Simulation summary

When Rb2AgPdCl5 (Cmmm, No. 65) is calculated with DFT-HSE06, the net magnetization is 0.00 Bohr magnetons per atom. We ran DFT-r2SCAN on BaIn6Sb2 (P4/mmm, No. 123) and found that its planar-surface αs is 27 %, its plasmonic figure of merit −ε′/ε″ at 633 nm is 0.98, its reflectance R at λ = 633 nm is 76 %, its visible light transmission (VLT) at 10 nm film thickness is 17 % and its reflectance contrast between polarisations at 633 nm is 11 points. We ran Boltzmann equation in PET-MAD, on a structure that the potential relaxed and DFT didn't on lutetium oxide iodide (LuOI) (P4/nmm, No. 129) (temperature: 300) and found that its wave-like tunneling fraction of κL at 300 K from the Boltzmann transport equation with a machine learning potential is 2 %, its four-phonon scattering fraction for heat-carrying phonons at 300 K (BTE, MLIP) is 8 % and its phonon mean free path at 50% cumulative lattice thermal conductivity at 300 K (BTE, machine-learning potential) is 14.6 nm. When CsBa3Ge4 (Pmm2, No. 25) is calculated with DFT-r2SCAN, the largest site-resolved magnetic moment is 0.05 μ_B, the magnetization is 0.01 T and the magnitude of the spin polarisation of the Fermi-level density of states is 1 %. We ran DFT-PBEsol on LiRuCuSi (F-43m, No. 216) and found that its net magnetization is 0.00 Bohr magnetons per atom. When LuNiOsH6 (R3m, No. 160) is calculated with DFT-r2SCAN (remark: the magnetic order is undecided), the net magnetization is 0.00 Bohr magnetons per atom. We ran DFT-PBE on LiMoN2 (R3m, No. 160) and found that its density ρ is 5.58 g/cm^3, its decomposition energy (negative if stable) is 30 meV per atom, its cohesive energy of the solid is 5.13 eV atom⁻¹ and its Fermi-level density of states is 0.69 per eV per atom. We ran r2SCAN+rVV10 on Tl3AgTe2 (P2_1/c, No. 14) and found that its volume is 30.6 A^3/atom. In the lab, it shows a volume of 30.15 Å³/atom (diffraction).